Computed values

Crystal & Symmetry & System & Method & Remark & Result & expt. \\
\hline
AuAsO4 & C2/c & - & HSE06+BSE & - & binding energy E_bind of the lowest momentum-direct exciton 1.910 eV & - \\
RbNa2CuS2 & I4/mmm, #139 & - & HSE06+BSE & - & binding energy E_bind of the lowest momentum-direct exciton 0.854 eV & - \\
β-cristobalite SiO2 & I-42d, #122 & - & HSE06+BSE & - & binding energy E_bind of the lowest momentum-direct exciton 1.295 eV; refractive index at 589 nm including excitonic effects 1.524 & SiO2 (quartz, P3121): refractive index 1.544 (at 589 nm, birefringent); SiO2 (α-quartz, P3121): exciton binding energy 0.6 eV (single crystal, approximate, absorption edge minus first exciton peak) \\
LaAlTa2O8 & Imm2 & - & HSE06+BSE & doubtful & binding energy E_bind of the lowest momentum-direct exciton 0.630 eV; lowest optically allowed excitonic transition energy 4.091 eV; refractive index at 589 nm including excitonic effects 2.230 & - \\
PH2F3 & Cmcm & at 1.5 GPa & HSE06+BSE & - & binding energy E_bind of the lowest momentum-direct exciton 2.935 eV; lowest optically allowed excitonic transition energy 5.605 eV; refractive index at 589 nm including excitonic effects 1.524 & - \\
PI3 & P-1, #2 & - & G0W0+BSE & - & binding energy E_bind of the lowest momentum-direct exciton 0.648 eV & - \\
Li4OCl2 & I4/mmm, #139 & - & HSE06+BSE & - & binding energy E_bind of the lowest momentum-direct exciton 0.796 eV; lowest optically allowed excitonic transition energy 6.334 eV; refractive index at 589 nm including excitonic effects 1.864 & - \\
Cs2RbAlCl6 & Fm-3m, #225 & - & HSE06+BSE & - & binding energy E_bind of the lowest momentum-direct exciton 1.301 eV; refractive index at 589 nm including excitonic effects 1.736 & - \\
fergusonite LuNbO4 & C2/c, #15 & +1% biaxial strain in the (001) plane & HSE06+BSE & doubtful & binding energy E_bind of the lowest momentum-direct exciton 0.835 eV; lowest optically allowed excitonic transition energy 4.857 eV; refractive index at 589 nm including excitonic effects 2.228 & - \\
K2LiGaF6 & Fm-3m, #225 & - & HSE06+BSE & - & binding energy E_bind of the lowest momentum-direct exciton 2.220 eV; lowest optically allowed excitonic transition energy 7.305 eV; refractive index at 589 nm including excitonic effects 1.523 & - \\
RbHS & Cmc21, #36 & at 3 GPa & HSE06+BSE & - & binding energy E_bind of the lowest momentum-direct exciton 0.588 eV; refractive index at 589 nm including excitonic effects 2.013 & - \\
Rb2LiAlF6 & P-3m1, #164 & - & HSE06+BSE & - & binding energy E_bind of the lowest momentum-direct exciton 1.847 eV; lowest optically allowed excitonic transition energy 7.674 eV; refractive index at 589 nm including excitonic effects 1.435 & - \\
TiSnO4 & I-4m2, #119 & +3% biaxial strain in the (001) plane & HSE06+BSE & - & binding energy E_bind of the lowest momentum-direct exciton 0.715 eV; lowest optically allowed excitonic transition energy 3.429 eV; refractive index at 589 nm including excitonic effects 2.315 & - \\
NaMgAsO4 & I-4, #82 & - & HSE06+BSE & - & binding energy E_bind of the lowest momentum-direct exciton 1.742 eV; lowest optically allowed excitonic transition energy 5.184 eV; refractive index at 589 nm including excitonic effects 1.642 & - \\
CsNa2LaBr6 & R3, #146 & - & HSE06+BSE & doubtful & binding energy E_bind of the lowest momentum-direct exciton 1.706 eV; lowest optically allowed excitonic transition energy 3.923 eV; refractive index at 589 nm including excitonic effects 1.883 & - \\
alpha-cristobalite GeO2 & P41212, #92 & +3% biaxial strain in the (110) plane, other dimensions held & HSE06+BSE & - & binding energy E_bind of the lowest momentum-direct exciton 0.959 eV; refractive index at 589 nm including excitonic effects 1.749 & unstrained GeO2 (amorphous): refractive index 1.608 (at 589 nm, 293 K) \\
CuBC4N4 & P-43m, #215 & +2.4% biaxial strain in the (111) plane & HSE06+BSE & - & binding energy E_bind of the lowest momentum-direct exciton 1.540 eV; lowest optically allowed excitonic transition energy 3.420 eV; refractive index at 589 nm including excitonic effects 1.957 & - \\
ZrSnO4 & I-4m2, #119 & +2.4% biaxial strain in the (001) plane, other dimensions held & HSE06+BSE & - & binding energy E_bind of the lowest momentum-direct exciton 0.430 eV; lowest optically allowed excitonic transition energy 4.337 eV; refractive index at 589 nm including excitonic effects 2.118 & - \\
Ag2ScBO4 & I-4 & on the lattice of Ag2AlBO4 & HSE06+BSE & - & binding energy E_bind of the lowest momentum-direct exciton 0.410 eV & - \\
CuGaC4N4 & P-43m & +1.5% uniaxial strain along [111], other dimensions held & HSE06+BSE & - & binding energy E_bind of the lowest momentum-direct exciton 1.720 eV; lowest optically allowed excitonic transition energy 3.114 eV; refractive index at 589 nm including excitonic effects 1.882 & - \\
Cs2SbOF5 & I4mm, #107 & on the lattice of Cs2BiOF5 & G0W0+BSE & - & binding energy E_bind of the lowest momentum-direct exciton 3.122 eV; lowest optically allowed excitonic transition energy 3.763 eV; refractive index at 589 nm including excitonic effects 1.461 & - \\
KBSiS4 & I-4, #82 & - & HSE06+BSE & - & binding energy E_bind of the lowest momentum-direct exciton 0.530 eV; lowest optically allowed excitonic transition energy 4.211 eV; refractive index at 589 nm including excitonic effects 2.437 & - \\
Sc6YBiO12 & R-3 & - & HSE06+BSE & - & binding energy E_bind of the lowest momentum-direct exciton 0.542 eV; lowest optically allowed excitonic transition energy 3.623 eV; refractive index at 589 nm including excitonic effects 2.263 & - \\
AlB2N3 & Cmc21, #36 & at 8 GPa & G0W0+BSE & - & binding energy E_bind of the lowest momentum-direct exciton 0.498 eV; refractive index at 589 nm including excitonic effects 2.145 & - \\
monoclinic MgWO4 & - & +1% biaxial strain in the (001) plane & HSE06+BSE & - & binding energy E_bind of the lowest momentum-direct exciton 1.056 eV; lowest optically allowed excitonic transition energy 4.090 eV; refractive index at 589 nm including excitonic effects 2.183 & unstrained MgWO4 (P2/c): refractive index 2.016 (at 1064 nm, middle principal value, prisms) \\
Rb3SO4F & P-43m, #215 & - & HSE06+BSE & - & binding energy E_bind of the lowest momentum-direct exciton 1.532 eV; refractive index at 589 nm including excitonic effects 1.532 & - \\
H2HgF4 & C2/m, #12 & at 1.5 GPa & G0W0+BSE & - & binding energy E_bind of the lowest momentum-direct exciton 1.778 eV; refractive index at 589 nm including excitonic effects 1.518 & - \\
Sr2CN2BrI & Cm, #8 & - & HSE06+BSE & - & binding energy E_bind of the lowest momentum-direct exciton 1.059 eV; refractive index at 589 nm including excitonic effects 2.021 & - \\
CsK3Cl4 & Cmmm & +3% biaxial strain in the (010) plane & HSE06+BSE & - & binding energy E_bind of the lowest momentum-direct exciton 1.186 eV; lowest optically allowed excitonic transition energy 4.863 eV; refractive index at 589 nm including excitonic effects 1.686 & - \\
KSeO2F & P21/m, #11 & +1.6% uniaxial strain along [100], other dimensions held & G0W0+BSE & - & binding energy E_bind of the lowest momentum-direct exciton 2.688 eV; lowest optically allowed excitonic transition energy 4.517 eV; refractive index at 589 nm including excitonic effects 1.574 & - \\
MgSiO3 & C2/m & +2.4% biaxial strain in the (001) plane, other dimensions held & HSE06+BSE & - & binding energy E_bind of the lowest momentum-direct exciton 0.798 eV; lowest optically allowed excitonic transition energy 5.649 eV; refractive index at 589 nm including excitonic effects 1.751 & unstrained MgSiO3 (phase not stated): refractive index 1.65 (at 589 nm) \\
InNbO4 & Pnc2, #30 & -2.4% biaxial strain in the (001) plane & HSE06+BSE & - & binding energy E_bind of the lowest momentum-direct exciton 0.682 eV; lowest optically allowed excitonic transition energy 4.580 eV; refractive index at 589 nm including excitonic effects 2.305 & - \\